Computed values

Q: What does AM05 give for ZrSiC2 (P3m1)?
A: The computed band-gap energy is 0.86 eV.

Q: What does HSE06 give for Bi2TeS (R3m)?
A: The density of states within about 0.2 eV of the Fermi energy is 0.377 states/eV per atom and the mean Fermi velocity ⟨v_F⟩ is 7.765 10⁵ m/s.

Task: estimate the HSE06 result for ZnMgO2 (Pmmn) (at 12 GPa).
Answer: computed lowest direct band-gap energy E_dir 5.250 eV
In the lab, ZnMgO2 (alloy, P63mc) shows a band gap of 4.5 eV (film).

Task: estimate the MS1 result for Ta2NbAu (P4/mmm).
Answer: density of states within about 0.4 eV of the Fermi energy 0.842 states/eV per atom

Task: estimate the r2SCAN result for TiTaNbAl (F-43m).
Answer: compression modulus 160 GPa

Q: What does optB86b-vdW give for ZnAu2MgBa (I-4m2)?
A: The density of states within about 0.2 eV of the Fermi energy is 0.422 states/eV per atom.

Q: What does WC give for AuIn (I41/amd)?
A: The density of states within about 0.2 eV of the Fermi energy is 0.394 states/eV per atom and the mean Fermi velocity ⟨v_F⟩ is 10.14 10⁵ m/s.

Q: What does SCAN+rVV10 give for VReS3Se (P3m1)?
A: The volume per atom is 17.5 Å^3/atom.

Task: estimate the HSE06 result for MnCaSiCO6 (R3).
Answer: formation enthalpy -2.26 eV/atom

Task: estimate the HSE06 result for BeOsGe (I4mm).
Answer: computed band-gap energy 1.02 eV

Task: estimate the r²SCAN-L result for Sn2ZrSe4Te2 (P3m1) (+0.75% biaxial strain in the (0001) plane).
Answer: density of states within about 0.2 eV of the Fermi energy 0.123 states/eV per atom

Task: estimate the r2SCAN result for NiPdO2 (R-3m).
Answer: volume per atom 10.6 Å^3/atom